Al2In3P2Sb3 (space group Imm2, No. 44) was studied in PET-OMat-S (machine-learned potential) (remark: without LO-TO splitting), where its highest-frequency Γ mode without LO–TO splitting equals 344 1/cm.
Within CHGNet 0.3.0 (machine-learned potential), CdZnTe2 (space group P3m1) (remark: without LO-TO splitting) is found to have a highest-frequency Γ mode without LO–TO splitting of 127 1/cm.
O6SnSr2Zr (space group I4/m, No. 87) was studied in MACE-MPA-0+D3(BJ) (machine-learned potential) (remark: without LO-TO splitting), where its highest-frequency Γ mode without LO–TO splitting equals 749 1/cm.
Within r²SCAN+rVV10, ZnPb3O4 (space group I4mm) (remark: without LO-TO splitting) is found to have a highest-frequency Γ mode without LO–TO splitting of 549 1/cm.
Within GGA-PBEsol, tetragonal BaTiO3 (space group P4mm) (+2.4% biaxial strain in the (100) plane, other dimensions held) (remark: without LO-TO splitting) is found to have a highest-frequency Γ mode without LO–TO splitting of 554 1/cm. As measured, unstrained BaTiO3 (tetragonal perovskite, P4mm) has a highest zone-centre phonon of 520 cm⁻¹ (powder, 300 K, Raman spectroscopy).
Within Vashishta (force field), alpha-cristobalite SiO2 (space group P41212) (remark: without LO-TO splitting) is found to have a highest-frequency Γ mode without LO–TO splitting of 593 1/cm. Experiment gives it a highest zone-centre phonon of 1196 cm⁻¹ (powder, infrared spectroscopy).
WMo (space group Cmme) was studied in SevenNet-0 (machine-learned potential) (remark: without LO-TO splitting), where its highest-frequency Γ mode without LO–TO splitting equals 162 1/cm.
Al4NP3 (space group P-43m, No. 215) was studied in GFN1-xTB (tight binding) (remark: without LO-TO splitting), where its highest-frequency Γ mode without LO–TO splitting equals 382 1/cm.
MgPb2SSe2 (space group Immm, No. 71) was studied in MACE-MPA-0 (machine-learned potential) (remark: without LO-TO splitting), where its highest-frequency Γ mode without LO–TO splitting equals 217 1/cm.
ClNi2P (space group P-4m2, No. 115) ((001) in-plane biaxial strain of +2%) was studied in WC (remark: without LO-TO splitting), where its highest-frequency Γ mode without LO–TO splitting equals 499 1/cm.
Sc3InAl2N6 (space group P4mm) (-0.8% biaxial strain in the (001) plane) was studied in PET-MAD-S 1.6 (machine-learned potential) (remark: without LO-TO splitting), where its highest-frequency Γ mode without LO–TO splitting equals 806 1/cm.
Within PW91, a 2D form of SnS2 (tin disulfide) (remark: without LO-TO splitting) is found to have a highest-frequency Γ mode without LO–TO splitting of 347 1/cm.
Within bond-order (force field), Cd2SeTe (space group R3m) (+1.2% biaxial strain in the (0001) plane) (remark: without LO-TO splitting) is found to have a highest-frequency Γ mode without LO–TO splitting of 212 1/cm.
AsClTi (space group P3m1, No. 156) ((0001) in-plane biaxial strain of -0.5%) was studied in DFT-LDA (remark: without LO-TO splitting), where its highest-frequency Γ mode without LO–TO splitting equals 329 1/cm.
Within PET-OMat-S (machine-learned potential), AlCu3 (space group P4/mmm, No. 123) (remark: without LO-TO splitting) is found to have a highest-frequency Γ mode without LO–TO splitting of 280 1/cm.
Within GGA-PBE, GeTi (space group F-43m, No. 216) (remark: without LO-TO splitting) is found to have a highest-frequency Γ mode without LO–TO splitting of 243 1/cm.
Within GGA-PBE, cubic tungsten carbide (remark: without LO-TO splitting) is found to have a highest-frequency Γ mode without LO–TO splitting of 406 1/cm.
Hg2SSe (space group R-3m) was studied in MACE-MPA-0 (machine-learned potential) (remark: without LO-TO splitting), where its highest-frequency Γ mode without LO–TO splitting equals 174 1/cm.
Within GGA-PBEsol, B2 AuY (remark: without LO-TO splitting) is found to have a highest-frequency Γ mode without LO–TO splitting of 105 1/cm.
Within MACE-MPA-0 (machine-learned potential), CoLa2NbS6 (space group P4/mmm, No. 123) (remark: without LO-TO splitting) is found to have a highest-frequency Γ mode without LO–TO splitting of 393 1/cm.
NbRu4MoC6 (space group P-6m2) was studied in PET-OMat-S (machine-learned potential) (remark: without LO-TO splitting), where its highest-frequency Γ mode without LO–TO splitting equals 638 1/cm.
C2SiTa (space group P3m1, No. 156) was studied in PET-MAD-S 1.6 (machine-learned potential) (remark: without LO-TO splitting), where its highest-frequency Γ mode without LO–TO splitting equals 775 1/cm.
Within PET-MAD-S 1.6+D3(BJ) (machine-learned potential), LiGaAsCl (space group I212121) (+2% biaxial strain in the (010) plane, other dimensions held) (remark: without LO-TO splitting) is found to have a highest-frequency Γ mode without LO–TO splitting of 327 1/cm.
Cl3K5Te (space group P-62m, No. 189) was studied in PET-OMAD-S (machine-learned potential) (remark: without LO-TO splitting), where its highest-frequency Γ mode without LO–TO splitting equals 189 1/cm.
β-silicon carbide (uniaxially strained by -1% along [001]) was studied in GFN1-xTB (tight binding) (remark: without LO-TO splitting), where its highest-frequency Γ mode without LO–TO splitting equals 692 1/cm. Experiment gives unstrained SiC (3C (zinc blende), F-43m) a highest zone-centre phonon of 797.5 cm⁻¹ (292 K, FTIR reflectance).
Within GGA-PBEsol, K4SrSe2I2 (space group P4/mmm) (remark: without LO-TO splitting) is found to have a highest-frequency Γ mode without LO–TO splitting of 207 1/cm.
Mo2NbTa (space group Fm-3m, No. 225) was studied in GGA-PBEsol (remark: without LO-TO splitting), where its highest-frequency Γ mode without LO–TO splitting equals 250 1/cm.
Ba2AlNbO6 (barium aluminum niobate) (space group Fm-3m, No. 225) was studied in r²SCAN+rVV10 (remark: without LO-TO splitting), where its highest-frequency Γ mode without LO–TO splitting equals 770 1/cm.
Within GGA-PBEsol, SnSiC2 (space group P3m1) (remark: without LO-TO splitting) is found to have a highest-frequency Γ mode without LO–TO splitting of 840 1/cm.
Al2CuRu (space group P4/mmm, No. 123) ((100) in-plane biaxial strain of -3%) was studied in GGA-PBE (remark: without LO-TO splitting), where its highest-frequency Γ mode without LO–TO splitting equals 429 1/cm.
Al3Pt (space group P4/mmm, No. 123) (in the unit cell of CuAl3) was studied in PET-OMat-S (machine-learned potential) (remark: without LO-TO splitting), where its highest-frequency Γ mode without LO–TO splitting equals 331 1/cm.
GeO4Sn (space group Cmmm, No. 65) was studied in MACE-MPA-0 (machine-learned potential) (remark: without LO-TO splitting), where its highest-frequency Γ mode without LO–TO splitting equals 733 1/cm.